DFT results

[LAK] GaAsO₄(110) slab (space group C222₁), 10.0 Å film: calculated bandgap = 3.83 eV
[HSE06] TaPd₃ (space group Pmmn): calculated bandgap = 0.00 eV
[HSE06] CrAu₈Ag₂(010) slab (space group P1̄), 9.8 Å film (remark: not the ground state): calculated bandgap = 0.00 eV
[r²SCAN] Ag₂CdGeS₄(100) slab (space group I4̄2m), 8.4 Å film: calculated bandgap = 0.79 eV [expt.: bulk Ag2CdGeS4 (Pna21): optical gap = 2.32 eV (at an unstated temperature, by diffuse reflectance spectroscopy)]
[PBEsol] Co₅Pd(110) slab (space group P4/mmm), 5.4 Å film: calculated bandgap = 0.00 eV
[HSE06] MoPd₅Cu₂ (space group Fmmm): calculated bandgap = 0.00 eV
[N12] TiPo (space group P6₃/mmc): calculated bandgap = 0.00 eV
[r²SCAN+rVV10] Zr₂TaGe₆(001) slab (space group C222), 6.9 Å film: calculated bandgap = 0.00 eV